Calculated properties

[DFT-r2SCAN] Mg2HgN2 (I4/mmm, no. 139): N(E) within ~0.2 eV of EF = 0.156 states/eV per atom
[optPBE-vdW] PbSiGe2 (C2/m): N(E) within ~0.2 eV of EF = 0.082 states/eV per atom
[DFT-PBEsol] TiHf3B4 (Pmm2, no. 25): room-temperature resistivity = 23.7 micro-ohm cm
[SevenNet-l3i5 (machine-learned potential)] SrCaCl2Br2 (P-1, no. 2): formation energy from the elements = -2.32 eV per atom
[r2SCAN+D3(BJ)-ATM] InGa2AlP4 (R3m, no. 160): average electronic part of the relative permittivity = 8.904, static refractive index n(0) averaged over directions = 2.984
[DFT-PBEsol] PbS (R3m, no. 160): theoretical VBM–CBM gap = 1.41 eV; vs experimental value: PbS (Fm-3m): band gap = 0.41 eV (powder, diffuse reflectance)
[DFT-PBEsol] TaTi3C2Si2 (Pmm2, no. 25): θD^el = 381.4 K
[r2SCAN+D3(BJ)-ATM] Na2HfCl4Br2 (I4/m): theoretical smallest direct gap = 4.042 eV
[rVV10] CdSn3O4 (Pmm2), on the lattice of MgSn3O4: lowest zone-center optical phonon frequency (negative if imaginary) = 63.48 cm^-1
[GW (G0W0@HSE06)] half-Heusler TiPtGe, +1.5% uniaxial strain along [110], other dimensions held: theoretical smallest direct gap = 2.287 eV
[DFT-PBEsol] BaCaZn2Cd2 (P-3m1) (remark: without LO-TO splitting): top zone-centre optical mode = 181 cm^-1
[evGW0@r2SCAN] Al3PAsSb (Cm): theoretical VBM–CBM gap = 1.71 eV
[HISS] Sc4AsP2Te (Cmmm): volume = 20.6 Å³ per atom
[rigid-ion Morse (force field)] Ba3Sn2O7 (Cmmm), +2% biaxial strain in the (001) plane: volume = 15.5 Å³ per atom
[DFT-r2SCAN] PtGe2 (Pnnm), +2% biaxial strain in the (001) plane, other dimensions held: average nearest-neighbor distance = 2.556 angstrom, shortest Ge–neighbor distance in the first coordination shell = 2.552 angstrom, longest Ge bond length in the first coordination shell = 2.581 angstrom
[DFT-PBEsol] Cd2SeTe (R3m, no. 160) (remark: without LO-TO splitting): top zone-centre optical mode = 187 cm^-1
[PET-OMAD-S (machine-learned potential)] Hg6SeSTe4 (C2, no. 5): formation energy from the elements = -0.12 eV per atom
[WC] Sn3Ge2Si3 (P3m1, no. 156), at 2 GPa: theoretical VBM–CBM gap = 0.00 eV
[DFT-r2SCAN] Nb11Os (Immm): lowest zone-center optical phonon frequency (negative if imaginary) = 112.9 cm^-1
[WC] Ca3GaO (Pm-3m, no. 221): N(E) within ~0.2 eV of EF = 0.750 states/eV per atom
[DFT-r2SCAN] Bi2GeO5 (Cmc2_1, no. 36), +1.5% biaxial strain in the (100) plane: volume = 14.9 Å³ per atom; vs experimental value: unstrained Bi2GeO5 (Cmc21): volume = 14.46 Å³/atom (diffraction)
[DFT-HSE06] Hf4CuZn (P4/mmm): K0 = 115 GPa
[DFT-PBEsol] Nb2Ru (C2/m, no. 12): N(E) within ~0.4 eV of EF = 0.884 states/eV per atom, ω_max(Γ) of the simulation cell = 258.2 cm^-1
[DFT-r2SCAN] Li2Ba2PAs (P-6m2, no. 187): unit-cell parameter a = 4.566 angstrom, lattice constant c = 8.790 angstrom, density = 4.127 g/cm^3, average nearest-neighbor distance = 2.894 angstrom
[DFT-r2SCAN] TaNb3V6Al2 (R3m, no. 160): N(E) within ~0.4 eV of EF = 1.044 states/eV per atom, ω_max(Γ) of the simulation cell = 457.0 cm^-1, formation energy referenced to the R-3m phases of Nb2V3Al and Ta2V3Al = 0.329 meV atom⁻¹
[rSCAN] TeO2 (Fdd2, no. 43): theoretical VBM–CBM gap = 3.53 eV; vs experimental value: TeO2 (P41212): band gap = 3.58 eV (powder, 295 K, diffuse reflectance)
[HSE12s] InAl3N2As2 (P3m1, no. 156): theoretical VBM–CBM gap = 0.00 eV
[PET-MAD-S 1.6 (machine-learned potential)] La2RhZnC (P4/mmm, no. 123): K0 = 90 GPa
[DFT-PBEsol] Zn2ScAl3O8 (R-3m): low-frequency dielectric constant = 11.0
[DFT-PBEsol] Sc3Zr3Ru3CuPt2 (Imm2): theoretical VBM–CBM gap = 0.00 eV
[SevenNet-0+D3(BJ) (machine-learned potential)] Zn2CdO3 (Cmc2_1, no. 36): ω_max(Γ) of the simulation cell = 517.0 cm^-1, formation energy referenced to the P63mc phases of ZnO and CdO = -2.445 meV atom⁻¹
[DFT-PBEsol] Ti2Se3 (R-3c), -0.5% biaxial strain in the (0001) plane: volume = 19.7 Å³ per atom